Computed values

Formula; Symmetry; Case; Functional; Result; measured
NiAs-type MgTe; P63/mmc; -0.5% uniaxial strain along [1-100]; HSE06; "calculated direct gap E_g,dir 2.784 eV; harmonic mean of the directional hole effective masses 0.314 m_e; strain energy E_s -0.088 meV/atom; axial stress under uniaxial loading (tensile positive) -0.336 GPa"; unstrained MgTe (F-43m): band gap = 3.6 eV
Nb2O5; C2/m; +4.5% shear strain between [001] and [010]; HSE06; "calculated direct gap E_g,dir 4.242 eV; strain energy E_s 2.406 meV/atom; shear component of the stress tensor 0.977 GPa"; unstrained Nb2O5 (orthorhombic, Pbam): band gap = 3.5 eV
rhombohedral potassium niobate; -; shear strain of +1.5% between the [11-20] and [1-100] directions; HSE06; "calculated direct gap E_g,dir 4.850 eV; strain energy E_s 0.662 meV/atom; shear component of the stress tensor 1.111 GPa"; -
rhombohedral mercury sulfide (HgS); R3m, No. 160; using the CdS cell parameters; HSE06; calculated direct gap E_g,dir 0.494 eV; unstrained HgS (P3121): band gap = 2.1 eV (red form)
orthorhombic CFC-12 (CCl2F2); Fdd2, No. 43; at 4 gigapascals; HSE06+D3; calculated direct gap E_g,dir 7.482 eV; -
orthorhombic SrCaY4O8; Amm2, No. 38; under biaxial strain of +2.4% in the (001) plane, other dimensions fixed; HSE06; calculated direct gap E_g,dir 4.821 eV; -
BiInO3; Pna21; +0.75% biaxial strain in the (100) plane; HSE06; "calculated direct gap E_g,dir 4.288 eV; median energy of optical transitions 7.332 eV"; -
15R-zinc sulphide; R3m, No. 160; -; M05; calculated direct gap E_g,dir 4.376 eV; ZnS (sphalerite, F-43m): band gap = 3.8 eV (p-type)
Li6PO5I; F-43m; +2% biaxial strain in the (001) plane; GW (G₀W₀@HSE06); calculated direct gap E_g,dir 8.188 eV; -
tetragonal MgAg2SnS4; P-42m, No. 111; -; WC; calculated direct gap E_g,dir 0.517 eV; -
tetragonal Ba2MgCdAs4; I-4m2, No. 119; using the Ba2MgZnAs4 cell parameters; HSE06; calculated direct gap E_g,dir 0.307 eV; -
beta-silver gallium oxide; -; -; LDA; calculated direct gap E_g,dir 0.334 eV; band gap = 2.19 eV (powder)